Computed values

compound & symmetry & functional & computed energy gap [eV] & experiment \\
\hline
BaLaCuTe3 & Pnma & HSEsol & 1.3 & - \\
barium zinc fluoride & Cmc2_1 & HSE06 hybrid DFT & 7.2 & - \\
SrGeO3 & P-1 & HSE06 hybrid DFT & 5.4 & SrGeO3 (cubic perovskite, Pm-3m): band gap 2.7 eV \\
Y2W2O9 & P21/c & HSE06 hybrid DFT & 4.7 & - \\
anorpiment (As2S3) & P-1 & HSE06 hybrid DFT & 2.6 & As2S3 (amorphous): optical gap 2.3 eV (approximate one-photon absorption edge) \\
HfW2O8 & C2/c & HSE06 hybrid DFT & 4.8 & - \\
Ta2Ce3N6 & I4/mmm & r2SCAN meta-GGA & 0.0 & - \\
Li2MgGeO4 & Pmn21 & r2SCANh & 5.7 & band gap 5.47 eV (orthorhombic Pmn2_1, powder, 300 K, diffuse reflectance spectroscopy) \\
NbRbCl6 & C2/c & DD-r2SCANH with spin-orbit coupling & 4.4 & - \\
Sn2AgNa3O6 & C2/m & r2SCANh & 2.2 & - \\
SrAlO4B & Cccm & HSE06 hybrid DFT & 6.3 & - \\
Ru3Co & P6_3/mmc & revTPSS & 0.0 & - \\